DFT results

Measurements on unstrained C (P63/mmc) find a volume of 8.82 Å³/atom (diffraction). rev-vdW-DF2 predicts that graphite (C) (space group P63/mmc) (-1% biaxial strain in the (0001) plane) has a cell volume per atom of 8.5 Å^3/atom.

GGA-PBEsol predicts that CuAu-ordered AlGaN$_{2}$ (space group P-4m2, no. 115) has a birefringence (n$_{e}$ − n$_{o}$) of -0.006.

mBJ predicts that GaSc$_{2}$N$_{3}$ (space group Immm, no. 71) (at the lattice parameters of Sc$_{2}$InN$_{3}$) has a computed band-gap energy of 1.86 eV.

As measured, PbTiO3 (P4mm) has a volume of 12.67 Å³/atom (158 K, diffraction). PW91+SOC gives macedonite (PTO) (remark: doubtful: it relaxed to a cell whose proportions differ from the given one's by over 8%) a cell volume per atom of 14.0 Å^3/atom.

GGA-PBEsol predicts that Cu$_{2}$RuNi (space group I4/mmm, no. 139) has a cell volume per atom of 11.8 Å^3/atom.

GGA-PBEsol predicts that antifluorite potassium sulphide has a Poisson's ratio (Hill) of 0.289, a longitudinal wave speed c$_{L}$ in a polycrystal of 4.274 km s⁻¹, an aggregate shear-wave velocity V$_{S}$ of 2.326 km s⁻¹ and an elastic Debye temperature θ$_{D}$ of 242.0 K.

LDA gives ScGaN$_{2}$ (space group P3m1, no. 156) a cell volume per atom of 12.5 Å^3/atom.

r²SCAN gives Cu$_{2}$CoTi (space group P4mm, no. 99) (remark: doubtful) an average DOS within approximately ±0.2 eV of the Fermi level of 0.526 states/eV per atom.

rev-vdW-DF2 predicts that AlBNAs (space group R3m, no. 160) has an electron band mass of 0.35 m_e.

mBJ predicts that wurtzite AlN (space group P63mc) (at 6 GPa) has a directionally averaged hole effective mass (harmonic mean) of 0.750 m_e.

vdW-DF2 predicts that MoNb (space group Pm-3m, no. 221) (periodic 1/1 multilayer) has an average DOS within approximately ±0.4 eV of the Fermi level of 0.756 states/eV per atom.

PET-MAD-S 1.6 (machine-learned potential) predicts that Ga$_{2}$Nb (space group P6/mmm, no. 191) has a cell volume per atom of 15.8 Å^3/atom.

PET-OMat-S+D3(BJ) (machine-learned potential) gives zincblende boron nitride (+3% equibiaxial strain in (001)) an E(ε) − E(0) of 26.90 meV/atom and an average of the two in-plane principal stresses (tension taken as positive) of 23.82 GPa.

Measurements on TiB (Pnma) find a Young's modulus of 467 GPa (whisker). GGA-PBEsol gives NaCl-type titanium monoboride an average DOS within approximately ±0.2 eV of the Fermi level of 0.595 states/eV per atom, a ⟨v$_{F}$⟩ of 5.776 10⁵ m/s, a modulus of rigidity (Hill average) of 83.74 GPa, a VRH Young's modulus of 218.2 GPa, an elastic modulus C$_{11}$ of 442.6 GPa and an elastic modulus C$_{12}$ of 55.18 GPa.

Experimentally, Pt (fc cubic, Fm-3m) at ambient pressure has a density of 21.5 g/cm³ (293 K). Experimentally, Pt (fcc, Fm-3m) at ambient pressure has a = 3.924 Å. GGA-PBEsol predicts that platinum (space group Fm-3m, no. 225) (external pressure of 5 GPa) has an a-axis lattice constant of 3.895 Å, a theoretical density of 21.93 g/cm3, a mean NN distance of 2.754 Å, a smallest first-neighbour distance of platinum of 2.754 Å, a longest Pt bond length in the first coordination shell of 2.754 Å and a dilatation ΔV/V of -1.641 %.

r²SCAN gives MoWC2 (space group Pmc21) (2 + 2 superlattice) a cell volume per atom of 10.4 Å^3/atom.